First-principles data

PdCo₆AgIn₄ in Pmm2; DFT (LDA); net spin moment: 0.58 Bohr magnetons per atom
corundum-type lutetium sulfide; DFT-r2SCAN; a-axis lattice constant: 6.726 Å; c: 18.21 Å; volumetric mass density: 6.229 g/cm^3; average nearest-neighbor distance ⟨d_NN⟩: 2.651 Å; shortest nearest-neighbor distance: 2.651 Å; vs measured: a = 6.722, c = 18.16 Å (ε, Al2O3 structure), density 6.26 g/cm³ (corundum)
MoSeTe in P3m1; rev-vdW-DF2; average volume per atom: 22.8 Å³ per atom
Hf₂TiC₃ in I4/mmm, point defect N_{C} (next to 5 Hf and 1 Ti), 1 in 15; DFT-r2SCAN; a-axis lattice constant: 3.217 Å; c: 13.61 Å; mean dopant-site bond length (CN = 6): 2.284 Å; relative change in volume per atom: -0.428 %
AuCu₃Sn₄(0 1 0) slab in C2/m, 6.3 Å film; PET-OMat-S (machine-learned potential); γ_surf: 0.74 J/m2
MgMn₆Sn₅Ge in P6mm; r2SCAN+rVV10 (remark: doubtful: it includes the strain energy of another functional's geometry); E_form: -0.06 eV/atom
BAs, O substituting for As in a sheet, 1 in 16; DFT-HSE06 (remark: doubtful: the run may have ended in a false, metastable or unconverged electronic or spin state); calculated widest DOS gap near the Fermi level E_F: 1.044 eV; calculated HOMO-LUMO energy gap ΔE_HL: 0.297 eV; total spin magnetic moment of the cell: 1 μB; largest atomic spin magnetic moment: 0.091 μB
HfTaNbC3 in Imm2; DFT-PBEsol; a-axis lattice constant: 3.176 Å; lattice parameter b: 4.495 Å; c: 9.531 Å; volumetric mass density: 11.92 g/cm^3; average nearest-neighbor distance ⟨d_NN⟩: 2.234 Å; shortest nearest-neighbor distance: 2.225 Å
FePt2Ni in P4/mmm, Pd substituting for Ni, 1 in 8; DFT-r2SCAN (remark: not the ground state; doubtful: it includes the strain energy of another functional's geometry); substitution energy E_sub: 0.24 eV
indium monoselenide in R3m, two-dimensional (2D) nanosheet, 2 layers; optB86b-vdW; calculated lowest direct bandgap: 1.089 eV; vs measured: bulk InSe (rhombohedral, R3m): smallest direct gap 1.35 eV
ScInGa₂O₆ in P3̄m1, point defect Cd_{Ga}, 1 in 6; DFT-PBEsol; a-axis lattice constant: 3.351 Å; c: 11.96 Å; mean dopant-site bond length (CN = 5): 2.137 Å; relative change in volume per atom: 3.125 %
IGZO in R3m, point defect Pb_{Ga}, 1 in 4; DFT-PBEsol; calculated widest DOS gap near the Fermi level E_F: 0.516 eV; calculated HOMO-LUMO energy gap ΔE_HL: 0.000 eV; vs measured: undoped InGaZnO4 (R-3m): band gap 3.27 eV (powder, optical gap)
ordered Ta₀.₇₅Nb₀.₂₅S₂, two-dimensional (2D) nanosheet; DFT-PBEsol; a-axis lattice constant: 6.600 Å; vertical distance between the top and bottom atoms: 3.134 Å
Ga5PAs2Sb2 in R3m; SevenNet-0 (machine-learned potential); C44: 14.16 GPa; Poisson's ratio ν_H in the Hill approximation: 0.330; theoretical Vickers hardness (H_v, empirical model): 2.799 GPa; longitudinal sound speed in the polycrystalline material: 3.804 km/s; transverse sound velocity v_t of the polycrystalline aggregate: 1.916 km/s; θ_D^el: 217.6 K
PtSSe in P3m1, point defect N_{S} (site 4 of 4), 25% N; r2SCAN+rVV10; density of states N(E) averaged over approximately E_F ± 0.4 eV: 0.230 states/eV per atom
ordered Ge₀.₁Si₀.₉ in R3m, point defect Ga_{Ge}, 1 in 4; AM05 (remark: doubtful: it includes the strain energy of another functional's geometry); substitution energy E_sub: 0.53 eV
ordered In₀.₅Ga₀.₅AlO₃ in R3, point defect Sn_{Ga}, 1 in 4; DFT-PBE; a-axis lattice constant: 5.135 Å; c: 13.65 Å; mean dopant-site bond length (CN = 6): 2.127 Å; relative change in volume per atom: 3.110 %
MgAl(112̄0) slab in R3̄m, 9.2 Å film; PBE+rVV10L; density of states N(E) averaged over approximately E_F ± 0.2 eV: 0.415 states/eV per atom
3R graphite (carbon), point defect Hᵢ[0], under -0.75% of biaxial strain in the (0001) plane, 32-atom cell, from the pure elements; DFT-r2SCAN (remark: doubtful: it includes the strain energy of another functional's geometry); defect formation energy: 1.66 eV
LiAgCl₂(112̄0) slab in R3m, 6.0 Å film; DFT-r2SCAN; IP: 6.65 eV
TaNSe in P4/nmm; DFT-PBE; density of states N(E) averaged over approximately E_F ± 0.4 eV: 0.103 states/eV per atom
W₄S₃O₅, point defect V_{O}[0] (site 3 of 4) in a sheet, 36-atom cell; DFT-r2SCAN (remark: doubtful); IP: 5.30 eV
cobalt(1 1 1) slab in Fm3̄m, 12.2 Å film; DFT-r2SCAN; γ_surf: 2.41 J/m2; vs measured: Co (Fm-3m): mean surface energy 1.95 J/m² (solid at melting point)
YInN₂ in P4/mmm, point defect Yᵢ[0], 32-atom cell, from the pure elements; PET-OMAD-S (machine-learned potential); defect formation energy: 2.13 eV
Hf2CN in P2/m, neutral Hf vacancy (site 1 of 4), 24-atom cell; DFT-r2SCAN; average displacement of first-nearest-neighbor atoms away from the defect site: 0.106 Å; largest host-atom relaxation distance: 0.128 Å
Ni₃Cu₂Al₅(1 1 0) slab in P4/mmm, 8.3 Å film; DFT-PBE; γ_surf: 1.34 J/m2
tungsten trioxide in P4/nmm, point defect V_{O}[0] (next to 1 W), 32-atom cell, O-rich; DFT-PBEsol; defect formation energy: 3.87 eV
indium monosulfide in P6₃/mmc; PBE+D3(BJ); E_form: -0.59 eV/atom; vs measured: InS (Pnnm): formation enthalpy -138.1 kJ/mol (298.15 K)
Cu₅PdP₂As₂ in Fmm2; DFT (LDA) (remark: doubtful: it includes the strain energy of another functional's geometry); energy of mixing ΔE_mix (reference states: Cu₃PAs and Pd₃PAs, both in space group Pmm2): 23.08 meV/atom
PdNiGe₂(1 0 0) slab in Pmn2₁, 7.0 Å film; DFT-PBEsol; work function φ: 4.60 eV
InGaNAs in P3m1, (11-20) surface, 3.8 Å film; DFT-PBEsol; average nearest-neighbor distance ⟨d_NN⟩: 2.030 Å; film thickness measured between the outermost atomic centers: 2.968 Å; shortest nearest-neighbor distance: 1.834 Å
CuAu-ordered GaP₀.₅As₀.₅ in P4̄m2; DFT-PBE; calculated widest DOS gap near the Fermi level E_F: 0.796 eV; calculated HOMO-LUMO energy gap ΔE_HL: 0.796 eV; vs measured: GaP0.5As0.5 (alloy, F-43m): band gap 2.05 eV